First-principles data

ScCuS2 in P3m1, No. 156, -1.6% axial strain in the [0001] direction | RPBE | mean atomic volume 18.9 Å^3/atom; vs measured: unstrained ScCuS2 (P3m1): volume = 18.40 Å³/atom (diffraction)
K3HoV2Se8 in P21, No. 4 | PBE | length of lattice vector a 9.405 angstrom | lattice constant b 7.091 angstrom | unit-cell edge length c 12.79 angstrom | lattice angle β of the conventional cell 90.30 °
NbCoCu in Imma, No. 74, (001) biaxial strain, ε = +0.8% | LDA | density of states N(E) averaged over approximately EF ± 0.2 eV 1.322 states/eV per atom | largest on-site spin moment 0.000 μ_B
ordered CdS0.5Se0.5 in Pmc21, No. 26 | PBEsol | mean atomic volume 26.5 Å^3/atom
LaTiNO2 in Pmma | PBE | length of lattice vector a 5.647 angstrom | lattice constant b 3.861 angstrom | unit-cell edge length c 5.714 angstrom | theoretical density 6.205 g/cm3 | mean nearest-neighbour (NN) spacing 2.087 angstrom
ordered MgS0.5Se0.5 in P3m1, No. 156 | PBE | length of lattice vector a 4.138 angstrom | unit-cell edge length c 13.44 angstrom | theoretical density 2.660 g/cm3 | mean nearest-neighbour (NN) spacing 2.505 angstrom
La4MnOS6 in P63mc, No. 186 | PBE (remark: not the ground state) | length of lattice vector a 9.512 angstrom | unit-cell edge length c 6.874 angstrom | theoretical density 5.049 g/cm3 | mean nearest-neighbour (NN) spacing 2.517 angstrom; vs measured: a = 9.477, c = 6.825 Å (diffraction)
HfZrVS6 in P3m1, No. 156 | PBEsol | magnetic moment 0.12 μ_B/atom
MoHfSiN in R3m, No. 160 | PBEsol | mean atomic volume 13.7 Å^3/atom
SiGe5N8 in Pm | r2SCAN | mean atomic volume 12.0 Å^3/atom
InAlO2 in P63/mmc | MACE-MPA-0 (machine-learned potential) | mean atomic volume 12.5 Å^3/atom
stannite Cu2CdSiTe4 in I-42m, No. 121 | PBEsol | mean atomic volume 27.4 Å^3/atom